WRu<sub>4</sub>Al<sub>3</sub> [#139] was studied in DFT (PBEsol), where its bulk modulus equals 252 GPa. Within PET-OMat-S (machine-learned potential), ordered ZrW<sub>0.5</sub>Mo<sub>1.5</sub> [#166] is found to have a bulk modulus of 187 GPa. Within SevenNet-0 (machine-learned potential), Sc4RuPd3 [P4/mmm] is found to have a bulk modulus of 124 GPa. Within EAM (force field), TaMoWAl [I4/mmm] (remark: doubtful: it relaxed to a cell whose proportions differ from the given one's by over 8%) is found to have a bulk modulus of 178 GPa. Pt3Ni5 [R3m] was studied in MEAM (force field), where its bulk modulus equals 222 GPa. MgAg<sub>4</sub>Al<sub>2</sub> [#166] was studied in PET-OMat-S (machine-learned potential), where its bulk modulus equals 72 GPa. Within PET-OMat-S (machine-learned potential), Hf<sub>3</sub>Mn<sub>2</sub>Ag [#123] is found to have a bulk modulus of 125 GPa. Within r2SCAN meta-GGA, Be3HgTe2S2 [Cmm2] is found to have a bulk modulus of 65 GPa. Within vdW-DF3-opt2, B1 zinc oxide is found to have a bulk modulus of 180 GPa. Experimentally, it has a bulk modulus of 194 GPa (powder, 300 K, high-pressure X-ray diffraction). Within DFT (PBEsol), FeCoNi<sub>2</sub> [#164] is found to have a bulk modulus of 216 GPa. Within PET-OMat-S (machine-learned potential), HfTaNbWC<sub>4</sub> [#8] is found to have a bulk modulus of 286 GPa. Within PET-OMat-S (machine-learned potential), SrFeRuO<sub>6</sub> [#149] is found to have a bulk modulus of 87 GPa. HfZrMoIr [#216] was studied in DFT (PBEsol), where its bulk modulus equals 200 GPa. MgZnGa<sub>2</sub>Al<sub>2</sub>O<sub>8</sub> [#44] was studied in MACE-MPA-0 (machine-learned potential), where its bulk modulus equals 175 GPa. PtPd4Ag2Au2 [Immm] was studied in EAM (force field), where its bulk modulus equals 165 GPa. Within HSE06 hybrid DFT, ordered GaP<sub>0.5</sub>Sb<sub>0.5</sub> [#26] is found to have a bulk modulus of 67 GPa. CdZn<sub>4</sub>S<sub>4</sub>Se [#119] was studied in PET-MAD-S 1.6 (machine-learned potential), where its bulk modulus equals 69 GPa. In<sub>2</sub>GaBP<sub>4</sub> [#25] was studied in PET-OMAD-S (machine-learned potential), where its bulk modulus equals 82 GPa. Within HISS, Sc2Se2Te [Immm] is found to have a bulk modulus of 49 GPa. MnFe<sub>3</sub>Ni [#107] was studied in MEAM (force field), where its bulk modulus equals 160 GPa. Al2Ga2TeSeS2 [Cm] was studied in PET-OMAD-S+D3(BJ) (machine-learned potential), where its bulk modulus equals 32 GPa. Hf<sub>2</sub>Nb<sub>7</sub>C<sub>6</sub> [#1] was studied in PET-OMAD-S (machine-learned potential), where its bulk modulus equals 200 GPa. K<sub>2</sub>LaO<sub>6</sub>At [#225] was studied in DFT (PBEsol), where its bulk modulus equals 105 GPa. Within PET-OMat-S (machine-learned potential), Ca<sub>3</sub>Ag<sub>3</sub>As<sub>2</sub>Sb [#189] is found to have a bulk modulus of 55 GPa.